First-principles data

When Zr2PbGeS6Se2 [Cm, No. 8] is calculated with PET-OMat-S+D3(BJ) (machine-learned potential) (remark: doubtful: the cell and its end members may not have kept one structure), the energy of mixing from ZrGeS3Se and ZrPbS3Se in the Cmc21 structure is 12.06 meV/atom.
When BaLaTi2O6 [P4/mmm] is calculated with HSE06, the density of states within about 0.2 eV of the Fermi level is 0.223 states/eV per atom.
We ran PBEsol on AgAlSiS4 [I-4, No. 82] and found that its bulk modulus is 43 GPa.
When the Sr-Pd-Au compound SrPdAu4 [F-43m, No. 216] is calculated with PBEsol, the Poisson's ratio (Hill average) is 0.362, the longitudinal speed of sound in a polycrystal is 3.458 km/s, the transverse speed of sound in a polycrystal is 1.607 km/s and the elastic Debye temperature is 200.3 K.
When ordered BeS0.8Te0.2 [I-4m2, No. 119] is calculated with LDA, the elastic Debye temperature is 577.1 K.
When the Pt-Cd-Cu compound Pt3Cd2Cu [P-3m1, No. 164] is calculated with PET-OMAD-S (machine-learned potential), the formation energy is -0.15 eV/atom.
We ran AM05+U on BaCo2F6 (barium cobalt fluoride) [P-31m, No. 162] (+1.6% uniaxial strain along [11-20]) and found that its largest spin moment on one atom is 2.802 μB.
When K2PdBr4 [I4/mmm] is calculated with PBEsol, the volume is 33.0 Å³/atom. In experiments on K2PdBr4 (P4/mmm), the volume is 33.79 Å³/atom (diffraction).
When BaCu3Si [R3m] is calculated with BEEF-vdW, the formation energy is -0.14 eV/atom.
When Bi2STeBr2 [P3m1, No. 156] is calculated with optPBE-vdW, the bulk modulus is 19 GPa.
We ran HSE06 on K2PbSb2 [Ibam] and found that its theoretical band gap is 0.58 eV.
We ran HSE06 on ZrNbCO [P4/mmm, No. 123] (on the lattice of ZrNbCN) and found that its theoretical band gap is 0.00 eV.
When the Y-Cd-Cu compound YCdCu [I4mm, No. 107] is calculated with HSE06, the density of states within about 0.2 eV of the Fermi level is 0.505 states/eV per atom, the mean Fermi velocity is 6.204 10⁵ m/s, the shear modulus (Hill average) is 30.91 GPa, the Young's modulus (Hill average) is 80.05 GPa, the elastic constant C11 is 93.85 GPa and the elastic constant C12 is 43.93 GPa.
We ran HSE06 on ordered Ge0.8Sn0.2S0.2Se0.8 [R3m, No. 160] (+2.25% uniaxial strain along [1-100], other dimensions held) and found that its theoretical smallest direct gap is 0.709 eV, its energy relative to the unstrained cell is 3.451 meV/atom and its uniaxial stress, positive in tension is 1.997 GPa.
When the V-Os compound V5Os [Cmmm, No. 65] is calculated with MACE-MPA-0 (machine-learned potential), the lowest optical phonon at the zone centre (negative if imaginary) is 169.7 cm⁻¹.
We ran PBEsol on HfTi2SiC4 [P3m1] (-0.8% biaxial strain in the (0001) plane) (remark: doubtful) and found that its static dielectric constant is 26.9.